At the SOGGA level, RuPdP (#216) shows a calculated band gap of 0.00 eV.
According to DFT (r2SCAN), Ga3AlPAs3 (#25) has a lattice constant a of 3.974 Å, a lattice constant b of 3.974 Å, a lattice constant c of 11.22 Å, a density of 4.609 g/cm³, a mean distance to the nearest neighbour of 2.425 Å and a shortest distance from Ga to its first shell of neighbours of 2.395 Å.
At the DFT-PBEsol level, La3YLu2Se3S3 (#8) shows a bulk modulus of 88 GPa.
According to HSEsol, MgTiCuIn (#99) has a calculated band gap of 0.00 eV.
According to HSEsol, Cu2ZrTe3 (#12) has a calculated smallest direct gap of 0.530 eV.
According to DFT (r2SCAN), HfInSe (P4/nmm) has a density of 9.646 g/cm³, a mean distance to the nearest neighbour of 2.794 Å, a lattice constant a of 3.860 Å, a lattice constant c of 8.601 Å and a mean distance from the In site to its 4 nearest neighbours of 2.730 Å.
According to AM05, NaLiTlSb (R3m) (remark: doubtful: it relaxed to a cell whose proportions differ from the given one's by over 8%) has a lowest optical phonon at the zone centre (negative if imaginary) of 77.87 cm⁻¹.
According to r²SCANh, MgHgSn2As4 (I-4) has a calculated smallest direct gap of 0.512 eV.
According to DFT (r2SCAN), Ti2Ge (#69) has a volume of 16.2 Å³ per atom.
According to DFT-PBEsol, Ta3Al2Si4 (#5) (constrained to the Mo3Al2Si4 lattice) has a resistivity at 300 K of 9.5 μΩ cm.
At the WC level, Zr5TiSn2 (I4/mmm) (remark: doubtful: it includes the strain energy of another functional's geometry) shows an energy of mixing from Ti3Sn and Zr3Sn in the Pm-3m structure of 17.50 meV/atom.
According to DFT (LDA), KAuC2 (P42/mmc) (remark: doubtful: it relaxed to a cell whose proportions differ from the given one's by over 8%; without LO-TO splitting) has a highest zone-center phonon frequency of 2061 cm⁻¹. In the lab, KAuC2 (P4/mmm) shows a highest zone-centre phonon of 1997 cm⁻¹ (powder, Raman).
According to DFT-PBEsol, MgCd2SeTe2 (#8) has a volume of 31.7 Å³ per atom.
According to AM05, Ca2BeN2 (#139) has a calculated band gap of 1.04 eV.
According to DFT (r2SCAN), Sc3Al2N5 (#166) (+3% equibiaxial strain in (0001), other strain components zero) has a lowest optical phonon at the zone centre (negative if imaginary) of 111.8 cm⁻¹.
According to hybrid DFT (HSE06), PbBi2HfO6 (#146) has a calculated band gap of 3.37 eV.
According to MACE-MPA-0 (machine-learned potential), Hf3TiCN3 (#123) has an elastic constant C44 of 135.7 GPa, a Poisson's ratio (Hill average) of 0.264, a longitudinal speed of sound in a polycrystal of 6.457 km/s, a transverse speed of sound in a polycrystal of 3.659 km/s and an elastic Debye temperature of 538.6 K.
At the DFT (r2SCAN) level, Ca2PtRh3 (#166) shows a calculated band gap of 0.00 eV.
At the DFT-PBEsol level, Ti2Ni (#140) shows a volume of 14.4 Å³ per atom. In the lab, Ti2Ni (Fd-3m) shows a volume of 15.11 Å³/atom (diffraction).
At the SevenNet-l3i5+D3(BJ) (machine-learned potential) level, LaScCu2O4 (#164) shows a bulk modulus of 107 GPa.
According to MACE-MPA-0 (machine-learned potential), LuAlSi2O7 (#5) has a shear modulus (Hill average) of 74.51 GPa, a Young's modulus (Hill average) of 193.8 GPa, a highest zone-centre vibration of the computed cell of 991.1 cm⁻¹, an energy of mixing from Lu2Si2O7 and Al2Si2O7 in the C2/m structure of 3.195 meV/atom, a Poisson's ratio (Hill average) of 0.300 and a longitudinal speed of sound in a polycrystal of 7.185 km/s.
According to DFT (r2SCAN), ZrSb2 (I4/mcm) (remark: without LO-TO splitting) has a highest zone-center phonon frequency of 247 cm⁻¹.
According to PET-OMat-S (machine-learned potential), AuAlS2 (#140) (remark: without LO-TO splitting) has a highest zone-center phonon frequency of 467 cm⁻¹.
At the rVV10 level, MoVS2Se2 (#156) (under 2 GPa) shows a lowest optical phonon at the zone centre (negative if imaginary) of 31.73 cm⁻¹.